First-principles data

| formula | space group | system | theory | volume [Å³/atom] | lab value |
|---|---|---|---|---|---|
| K2TlBi2F10 | P4/mbm | - | r²SCAN | 17 | - |
| tetragonal Li₂MgNiO₄ | I4/mmm, No. 139 | - | r²SCAN | 8 | - |
| cubic O₃Ti₂ | Im-3m, No. 229 | - | r²SCAN | 11 | O3Ti2 (R-3c): volume = 10.44 Å³/atom (diffraction) |
| monoclinic AgP₃Ru₂ | P2₁/m, No. 11 | - | r²SCAN+rVV10 | 15 | - |
| orthorhombic K₃Sb₂Sm | Ibam, No. 72 | - | r²SCAN+rVV10 | 42 | - |
| orthorhombic LaN₃Sc₂ | Imm2, No. 44 | - | r²SCAN | 14 | - |
| triclinic CuMoS₆Te₂ | P1, No. 1 | - | r²SCAN+rVV10 | 24 | - |
| monoclinic N₃S₂SeTa₃ | C2/m, No. 12 | - | B3LYP | 24 | - |
| Zn3MoO5 | Cmc21 | - | r²SCAN | 11 | - |
| triclinic Ca₂GeP₄Pt | P1, No. 1 | - | r²SCAN | 21 | - |
| tetragonal O₃Rh₄ | P-4m2, No. 115 | - | r²SCAN | 12 | - |
| tetragonal FeNb₄Te₄ | P4/mcc, No. 124 | - | r²SCAN | 31 | - |
| trigonal OZn₃ | P3m1, No. 156 | - | r²SCAN | 14 | - |
| triclinic Co₃KO₁₂Ru₄ | P-1, No. 2 | - | r²SCAN | 12 | - |
| TlAgF4 | C2/c | - | r²SCAN | 14 | - |
| tetragonal Al₁₃Fe₂Nb₅ | I4/m, No. 87 | - | PBEsol | 15 | - |
| rhombohedral O₆ScY₃ | R3, No. 146 | - | r²SCAN | 14 | - |
| hexagonal ordered LaSb₀.₈P₀.₂ | P6₃/mmc, No. 194 | - | r²SCAN+rVV10 | 34 | - |
| BiOF | P213 | - | r²SCAN | 17 | BiOF (P4/nmm): volume = 14.66 Å³/atom (diffraction) |
| trigonal NiO₅RhSc | P3c1, No. 158 | - | r²SCAN+U | 10 | - |
| monoclinic Mg₂MnN₄Ru | C2/m, No. 12 | - | r²SCAN | 9 | - |
| orthorhombic As₄Ga₃K₃ | Pnna, No. 52 | no spin | r²SCAN | 28 | As4Ga3K3 (Pnna): volume = 25.83 Å³/atom (diffraction) |
| monoclinic C₃Cr₅Mg₂ | P2₁/m, No. 11 | - | r²SCAN | 12 | - |
| monoclinic OS₃V₂ | Cc, No. 9 | - | r²SCAN+rVV10 | 17 | - |
| trigonal BiNbSb₂Te₆ | P312, No. 149 | - | r²SCAN+rVV10 | 32 | - |
| hexagonal Ge₂Sb₂Te₅ | P-3m1, No. 164 | - | vdW-DF3-opt2 | 30 | - |
| orthorhombic B₂TaZr₄ | Pmmn, No. 59 | - | r²SCAN | 17 | - |
| Ni2TiTe3 | P21/m | - | r²SCAN+rVV10 | 23 | - |
| cubic Cu₃Ge | Pm-3m, No. 221 | - | r²SCAN | 12 | - |
| rhombohedral Pb₂Ra₅Te₄ | R-3m, No. 166 | - | optB86b-vdW | 44 | - |
| monoclinic Hf₂PtS₅ | C2/m, No. 12 | - | r²SCAN+rVV10 | 21 | - |
| triclinic NiO₅Pd₂ | P-1, No. 2 | - | r²SCAN+U | 11 | - |